Simulation summary

According to rev-vdW-DF2, GeSb2Te4 in R3m, No. 160 (-1.5% (0001) biaxial strain) has an elastic strain energy of 3.463 meV per atom and an average of the two in-plane principal stresses (tension taken as positive) of -1.155 GPa.

At the PET-OMat-S (machine-learned potential) level, IrCu2 in I4/mmm, No. 139 (remark: without LO-TO splitting) shows a highest Γ-point phonon frequency of 237 1/cm.

According to revPBE, Mo2Ru3 in R-3m, No. 166 has a DOS near EF (about ±0.2 eV) of 1.248 states/eV per atom.

At the DFT (PBEsol) level, Nb2O5 in Pmmn shows a bulk elastic modulus of 163 GPa.

At the DFT (PBEsol) level, ScInAl2O6 in R3, No. 146 shows a C33 of 308.9 GPa, a C44 of 92.92 GPa, a Voigt-Reuss-Hill Poisson ratio ν_VRH of 0.294, a longitudinal sound speed in the polycrystalline material of 8.206 km/s, a S-wave velocity of the polycrystalline material of 4.433 km/s and a θD from elastic constants of 676.8 K.

At the PET-MAD-S 1.6 (machine-learned potential) level, PtPb in P6_3/mmc, No. 194 (+0.5% (10-10) biaxial strain) shows an elastic strain energy of 0.452 meV per atom and an average of the two in-plane principal stresses (tension taken as positive) of 0.683 GPa.

At the DFT (PBEsol) level, WMo4C5 in Amm2 (+0.8% biaxial strain in the (001) plane) shows a DOS near EF (about ±0.2 eV) of 0.205 states/eV per atom, an elastic strain energy of 3.323 meV per atom and an average of the two in-plane principal stresses (tension taken as positive) of 6.539 GPa.

According to DFT (PBE), SnS2 in Fd-3m (+1.6% uniaxial strain along [111], other dimensions held) has a hole effective mass (harmonic mean over directions) of 0.842 m_0.

At the PET-OMat-S (machine-learned potential) level, S in Pm-3m, No. 221 (uniaxial [111] strain of +0.5%) shows an atomic volume of 17.2 A^3/atom. When unstrained S (Fddd) is measured, the volume is 26.15 Å³/atom (293 K, diffraction).

According to MACE-MPA-0 (machine-learned potential), CsBiTi2O6 in P4/mmm has a lowest zone-center optical phonon frequency (negative if imaginary) of -220.5 1/cm.

At the HSE03 level, ordered HgSe0.5Te0.5 in P-4m2, No. 115 shows a theoretical band-gap energy of 0.00 eV.

At the DFT (PBEsol) level, Co6PtNi in P-6m2 (+0.8% uniaxial strain along [0001]) shows a DOS near EF (about ±0.2 eV) of 0.700 states/eV per atom, an electron spin polarization in an energy window around EF of -53.89 %, a highest spin moment of any atom of 1.689 μB, an elastic strain energy of 0.802 meV per atom and a uniaxial normal stress (compression negative) of 3.021 GPa.

At the HSE06@PBE level, tetragonal ZrO2 (biaxially strained by +3.6% in the (001) plane, cell otherwise fixed) shows a theoretical min. direct gap of 5.579 eV. In experiments on ZrO2 (tetragonal, P42/nmc), the smallest direct gap is 5.87 eV (film, nanostructure, 5 nm layers in Al2O3 nanolaminate, Al2O3 absorption subtracted, optical transmission and reflection).

At the DFT (PBE) level, zinc-blende ZnS shows a length of lattice vector a of 5.443 Å, a ρ_calc of 4.014 g/cm3 and a nearest-neighbor distance averaged over all atoms of 2.357 Å. When it is measured, a = 5.41 Å (quoted from Landolt-Börnstein) and the density is 4.09 g/cm³ (α, cubic, 293 K).

At the HSE06@PBE level, a 2D form of PdTe2 (both in-plane lattice constants changed by -1%) shows a theoretical band-gap energy of 1.86 eV.

At the DFT (PBEsol) level, rock-salt LiCl in Fm-3m (+1% biaxial strain in the (001) plane) shows a ρ_calc of 2.139 g/cm3, a nearest-neighbor distance averaged over all atoms of 2.516 Å, a shortest bond length from Cl to its first coordination sphere of 2.516 Å, a maximum first-shell bond length around chlorine of 2.557 Å and a lattice strain perpendicular to the (001) planes of -0.648 %. Measurements on unstrained LiCl (rock-salt, Fm-3m) find a density of 2.07 g/cm³.

According to r2SCAN meta-GGA, Na9Ga4 in Cmcm, No. 63 (at 3 GPa) has an atomic volume of 22.6 A^3/atom.

At the PET-OMat-S (machine-learned potential) level, ordered In0.5Ga0.5As0.5Sb0.5 in Cm, No. 8 (+1% (010) biaxial strain) shows an atomic volume of 30.3 A^3/atom.

According to r²SCAN+D3(BJ), NbMo2WSe8 in Pmm2 (+1.5% biaxial strain in the (010) plane, other dimensions held) has a DOS near EF (about ±0.4 eV) of 0.306 states/eV per atom, an elastic strain energy of 6.486 meV per atom and an average of the two in-plane principal stresses (tension taken as positive) of 3.168 GPa.

According to PET-MAD-S 1.6 (machine-learned potential), C15 NaAu2 (-1% (001) biaxial strain) has an atomic volume of 20.1 A^3/atom. As measured, unstrained NaAu2 (Fd-3m) has a volume of 20.16 Å³/atom (diffraction).

At the PBE+D3(BJ) level, HgSiN2 in P-6m2, No. 187 shows a length of lattice vector a of 3.430 Å, a unit cell dimension c of 5.732 Å, a ρ_calc of 7.300 g/cm3 and a nearest-neighbor distance averaged over all atoms of 1.980 Å.

At the TPSS level, CuInNF in R3m, No. 160 shows a theoretical band-gap energy of 0.00 eV.

At the DFT-LDA level, NbAs in Fm-3m, No. 225 shows a formation enthalpy of -0.31 eV per atom.

At the PBE+D3(BJ) level, WTaS2Se2 in P3m1, No. 156 shows a formation enthalpy of -0.86 eV per atom.